DFT results

rhombohedral BiAsSeTe$_{2}$ [R-3m] was studied in HISS+SOC, where its theoretical min. direct gap equals 0.169 eV. 2H-tungsten disulphide [P6$_{3}$/mmc] (sheared by +4.5% between the [0001] and [1-100] axes) was studied in LDA+SOC, where its theoretical min. direct gap equals 1.621 eV. Experimentally, WS2 (P63/mmc) has a smallest direct gap of 1.97 eV (roughly, as the A exciton's energy, at an unstated temperature, by spectroscopic ellipsometry, on exfoliated multilayer flakes). Within r2SCAN+D3(BJ), Rb2HfClBr5 [I4mm] is found to have a theoretical min. direct gap of 3.551 eV. Within HISS, monoclinic ZnN$_{2}$ [C2/m] (at the lattice parameters of HgN$_{2}$) is found to have a theoretical min. direct gap of 1.292 eV. monoclinic Ba$_{2}$CN$_{2}$Br$_{2}$ [C2/m] (ε$_{biax}$ = -1.5% in the (001) plane, all other strains zero) was studied in DD-RSH-CAM+SOC, where its theoretical min. direct gap equals 6.707 eV. Within M08-SO, Li5NCl2 [Immm] (on the lattice of Li5NBr2) is found to have a theoretical min. direct gap of 4.940 eV. Within TPSSh, monoclinic AlGa$_{2}$P$_{2}$Sb [Cm] (+2% equibiaxial strain in (100)) is found to have a theoretical min. direct gap of 1.514 eV. SbTeSe [C2/m] was studied in DFT-HSE06, where its theoretical min. direct gap equals 0.779 eV. orthorhombic strontium carbonate [Imm2] was studied in DFT-HSE06, where its theoretical min. direct gap equals 6.660 eV. Li2ScGaTe4 [I-4] was studied in DD-r2SCANH, where its theoretical min. direct gap equals 2.866 eV. Within DFT-HSE06, trigonal silver dicyanamide (AgC$_{2}$N$_{3}$) (sheared by +4.5% between the [0001] and [11-20] axes) is found to have a theoretical min. direct gap of 4.614 eV. Ag2TlBiCl6 [R3] (+2% biaxial strain in the (0001) plane) was studied in DFT-HSE06, where its theoretical min. direct gap equals 4.106 eV. wurtzite boron phosphide (+1.5% equibiaxial strain in (11-20)) was studied in DD-r2SCANH, where its theoretical min. direct gap equals 3.398 eV. In the lab, BP (F-43m) shows a smallest direct gap of 4.25 eV (film, photo- and electroreflectance). Within DFT-HSE06, tetragonal CsAgCaTe$_{2}$ [I-4m2] is found to have a theoretical min. direct gap of 2.581 eV. Within HLE17, orthorhombic ordered Ga$_{0.75}$Al$_{0.25}$As$_{0.25}$Sb$_{0.75}$ [Pmm2] (+1.2% equibiaxial strain in (100)) (remark: doubtful: the gap is so narrow that the bands may be crossed or inverted) is found to have a theoretical min. direct gap of 0.080 eV. Within DFT-HSE06, 3R beta-CuCNS is found to have a theoretical min. direct gap of 3.784 eV. Experiment gives CuCNS (rhombohedral beta-CuCNS, R3m) a smallest direct gap of 3.84 eV (film, UV-vis absorption).